compound; space group; system; method; remark; result; expt.
GaAl2P2N; Imm2; -; DFT-PBEsol; doubtful; orientationally averaged electronic relative permittivity ε_r,∞ 9.471; -
BAlN2; C2; -; DFT-PBE; -; "orientationally averaged electronic relative permittivity ε_r,∞ 4.941; orientationally averaged refractive index in the long-wavelength limit 2.223"; -
TiGeO4; Cmmm; -; DFT-PBEsol; doubtful; orientationally averaged electronic relative permittivity ε_r,∞ 5.978; -
alpha-cesium chloride; -; -0.75% (001) biaxial strain; DFT-PBEsol; -; "orientationally averaged electronic relative permittivity ε_r,∞ 2.997; orientationally averaged refractive index in the long-wavelength limit 1.731; birefringence (n_e − n_o) 0.002"; "unstrained CsCl (Pm-3m): electronic permittivity 2.6; unstrained CsCl (cubic, Pm-3m): refractive index 1.6418 (at 589 nm, 298 K)"